* BaPbWO6 in P312: GGA-PBEsol arithmetic mean of the Voigt and Reuss shear moduli 26.96 GPa, Young's modulus (Voigt–Reuss–Hill average) 72.46 GPa, elastic stiffness constant C11 164.8 GPa, elastic stiffness constant C12 102.4 GPa, elastic stiffness constant C13 44.36 GPa
* Ba2Mn4Pb3Ge in Amm2: GGA-PBEsol (remark: not the ground state) mass per unit volume 7.893 g/cm³, ⟨dNN⟩ 2.775 Å, a 6.524 Å, lattice parameter b 6.528 Å, length of lattice vector c 11.74 Å, average distance from Ge to its 4 nearest neighbors 2.482 Å
* Ti4IrCu in P4/mmm: PET-OMat-S (machine-learned potential) formation energy -0.41 eV/atom
* Sr2PI in P-3m1: PET-OMat-S (machine-learned potential) arithmetic mean of the Voigt and Reuss shear moduli 12.23 GPa, Young's modulus (Voigt–Reuss–Hill average) 31.74 GPa, elastic stiffness constant C11 52.70 GPa, elastic stiffness constant C12 17.77 GPa, elastic stiffness constant C13 8.68 GPa, elastic stiffness constant C33 59.26 GPa
* Pb6CdSe7 in I4/mmm: optB88-vdW theoretical bandgap energy 0.55 eV
* Ag2SnSe2Te in Cmc2_1: GGA-PBEsol compression modulus 49 GPa
* HfZr3Ge4 in Cm: PET-OMAD-S (machine-learned potential) formation energy -0.86 eV/atom
* TaWMo3 in I4mm: GGA-PBEsol elastic stiffness constant C33 485.4 GPa, elastic stiffness constant C44 113.3 GPa, polarization-averaged intraband plasma energy 6.572 eV, intraband plasma frequency ωp (E ∥ ab) 6.717 eV, Drude ħω_p (c-axis component) 6.271 eV, (ρλ)_avg over directions 10.02 10⁻¹⁶ Ω m²
* Mo2CuC in P6_3/mmc: GGA-PBEsol elastic stiffness constant C33 280.3 GPa, elastic stiffness constant C44 101.7 GPa, Poisson's ratio (Hill) 0.297, polycrystalline longitudinal sound velocity 6.388 km s⁻¹, polycrystalline shear wave velocity 3.431 km s⁻¹, Debye temperature ΘD from the average sound velocity 490.3 K
* WSn2S5Te in P3m1: DFT-LDA formation energy -0.37 eV/atom
* ordered Mg0.4Cd0.6Se0.4Te0.6 in Imm2: SevenNet-l3i5 (machine-learned potential) mean atomic volume 32.8 Å³/atom
* WV2 in Fd-3m: GGA-PBEsol compression modulus 251 GPa
* KCoO2 in P4/nmm: B3LYP (remark: not the ground state) mean atomic volume 14.9 Å³/atom; vs experimental value: volume 14.36 Å³/atom (diffraction)
* ZrAuGa in P6_3mc: r²SCAN formation energy -0.69 eV/atom
* PdAuCu in I4mm, on the lattice of PdAuAg: HSE electronic DOS in a window of about ±0.2 eV centered on the Fermi energy 0.323 states/eV per atom, average band velocity magnitude at EF 9.351 10⁵ m/s
* PdAuNiSn2 in P3m1: BLYP formation energy -0.15 eV/atom